NTi2 (P-3m1), under +3.6% shear between [11-20] and [1-100] by HSE06 -> lowest zone-center optical phonon frequency (negative if imaginary) 187.9 cm^-1
BeCl4Li2 (I-42m) by HSE06 -> lowest zone-center optical phonon frequency (negative if imaginary) 75.91 cm^-1
Ga2O4Zn (Cmcm) by PBEsol -> lowest zone-center optical phonon frequency (negative if imaginary) -43.94 cm^-1, mean electronic dielectric constant ε∞ 4.856, long-wavelength index of refraction (isotropic average) 2.204; vs lab value: Ga2O4Zn (Fd-3m): electronic permittivity 3.78 (single crystal, infrared ellipsometry), refractive index 1.91 (spectroscopic ellipsometry)
AlN (Fm-3m), -2% biaxial strain in the (110) plane by r²SCAN -> lowest zone-center optical phonon frequency (negative if imaginary) 494.6 cm^-1, isotropic average of the lattice thermal conductivity tensor at 300 K 110.9 W/mK, Tr(κL)/3 at 300 K with zero isotopic mass variance 111.0 W/mK; vs lab value: unstrained AlN (hexagonal, P63mc): thermal conductivity 285 W/(m K)
BFe (Cmcm), under +4.5% shear between [100] and [001] by r²SCAN -> lowest zone-center optical phonon frequency (negative if imaginary) 228.9 cm^-1
CoHfNiSi3 (R3m), pressurized to 4 GPa by r²SCAN -> lowest zone-center optical phonon frequency (negative if imaginary) 117.8 cm^-1
Mg4SSe2Te (R3m) by PET-OMat-S (machine-learned potential) -> lowest zone-center optical phonon frequency (negative if imaginary) 34.60 cm^-1
Co4Ga3Ge (P4/mmm), uniaxial strain ε = +1% along [110] by r²SCAN -> lowest zone-center optical phonon frequency (negative if imaginary) 63.04 cm^-1